DFT results

When rhombohedral In2TeS in R-3m, #166 (at 2 GPa) is calculated with DFT-PBEsol, the mean atomic volume is 24.3 Å^3/atom.

When TaWGa6 in C2/m is calculated with DFT (r2SCAN), the mean atomic volume is 15.3 Å^3/atom.

When monoclinic Y2ScInN4 in Cm, #8 (-2.25% uniaxial strain along [100]) is calculated with DFT-PBE, the mean atomic volume is 13.4 Å^3/atom.

We ran DFT (r2SCAN) on monoclinic GaAlSb2 in Cm, #8 and found that its mean atomic volume is 23.4 Å^3/atom.

When trigonal LaYO3 in P3m1, #156 (+1.5% biaxial strain in the (10-10) plane) is calculated with DFT-PBE, the mean atomic volume is 15.4 Å^3/atom.

When tetragonal TiWAl6 in P4/mmm, #123 (-0.8% biaxial strain in the (001) plane) is calculated with DFT-PBE, the mean atomic volume is 15.2 Å^3/atom.

When hexagonal Cd2PH in P-6m2, #187 (at 6 GPa) is calculated with CHGNet 0.3.0 (machine-learned potential), the mean atomic volume is 19.0 Å^3/atom.

When tetragonal TiNbO4 in P-4m2, #115 is calculated with SevenNet-0 (machine-learned potential), the mean atomic volume is 10.4 Å^3/atom.

We ran PW91 on rock-salt HfN in Fm-3m and found that its mean atomic volume is 11.8 Å^3/atom. Experimentally, HfN (Fm-3m) has a volume of 11.53 Å³/atom (diffraction).

When orthorhombic Ga3Al3N4As2 in Pmm2, #25 is calculated with DFT-PBEsol, the mean atomic volume is 14.1 Å^3/atom.

We ran DFT-PBEsol on sulvanite-type Cu3VSe4 and found that its mean atomic volume is 21.1 Å^3/atom.

We ran DFT (r2SCAN) on hexagonal AgMgN in P63/mmc, #194 and found that its mean atomic volume is 14.2 Å^3/atom.

We ran PET-MAD-S 1.6 (machine-learned potential) on monoclinic Cd3TeO6 in P21/c, #14 (-3% biaxial strain in the (010) plane) and found that its mean atomic volume is 12.1 Å^3/atom.

When 2H-WSe2 (+2.4% biaxial strain in the (0001) plane) is calculated with PBE+D3(BJ), the mean atomic volume is 20.6 Å^3/atom. Experimentally, unstrained WSe2 (P63/mmc) has a volume of 20.26 Å³/atom (diffraction).

We ran rVV10 on monoclinic Ge4SOSeTe in Pm, #6 and found that its mean atomic volume is 24.0 Å^3/atom.

When orthorhombic Pb2BiNbO6 in Amm2, #38 is calculated with CHGNet 0.3.0 (machine-learned potential), the mean atomic volume is 18.5 Å^3/atom.

When monoclinic SnSi5Ge5C in Cm, #8 is calculated with DFT-PBEsol, the mean atomic volume is 20.3 Å^3/atom.

We ran DFT (r2SCAN) on antifluorite K2Te (at 4 GPa) and found that its mean atomic volume is 38.0 Å^3/atom. In the lab, K2Te (Fm-3m) at ambient pressure shows a volume of 45.15 Å³/atom (diffraction).

When Pb2P2S7 in C2 (+1% uniaxial strain along [001]) is calculated with PET-OMat-S (machine-learned potential) (remark: doubtful: it relaxed to a cell whose proportions differ from the given one's by over 8%), the mean atomic volume is 27.6 Å^3/atom.

When tetragonal Pb2NbSnO6 in P4/mmm, #123 (at 12 GPa) is calculated with PET-MAD-S 1.6 (machine-learned potential), the mean atomic volume is 12.7 Å^3/atom.

We ran MACE-MPA-0 (machine-learned potential) on NbZrCrN3 in I4mm and found that its mean atomic volume is 10.9 Å^3/atom.

We ran DFT-PBEsol on rhombohedral AlGaO3 in R-3, #148 (-1.5% biaxial strain in the (0001) plane) and found that its mean atomic volume is 9.0 Å^3/atom.

We ran PET-OMat-S (machine-learned potential) on TiFe in Pm-3m and found that its mean atomic volume is 12.9 Å^3/atom. As measured, TiFe (Pm-3m) has a volume of 13.18 Å³/atom (diffraction).

When rhombohedral BaGa2SnO6 in R32, #155 is calculated with PET-OMat-S (machine-learned potential), the mean atomic volume is 12.5 Å^3/atom.

We ran PET-OMat-S+D3(BJ) (machine-learned potential) on monoclinic TiSn3S3Se5 in Pm, #6 and found that its mean atomic volume is 23.5 Å^3/atom.

We ran DFT-PBEsol on rhombohedral ErTlTe2 in R-3m, #166 and found that its mean atomic volume is 32.5 Å^3/atom.

We ran DFT-PBEsol on Cd2Zn3Se2Te3 in R3m and found that its mean atomic volume is 28.6 Å^3/atom.

When hexagonal Li2Pd in P6/mmm, #191 is calculated with DFT-PBEsol, the mean atomic volume is 13.5 Å^3/atom. When it is measured, the volume is 14.09 Å³/atom (diffraction).

We ran r²SCAN+D3(BJ) on trigonal Ge11Si in P3m1, #156 and found that its mean atomic volume is 22.4 Å^3/atom.

We ran DFT-PBEsol on RuCoIrTiSi8 in Pmm2 and found that its mean atomic volume is 14.3 Å^3/atom.

When tetragonal CuAuSn in I4/mmm, #139 (-3% biaxial strain in the (110) plane) is calculated with PET-MAD-S 1.6 (machine-learned potential), the mean atomic volume is 17.9 Å^3/atom.

We ran DFT-PBEsol on tetragonal NbO2 in I41/amd, #141 (at 6 GPa) and found that its mean atomic volume is 11.2 Å^3/atom. In experiments on NbO2 (I41/a) at ambient pressure, the volume is 11.68 Å³/atom (diffraction).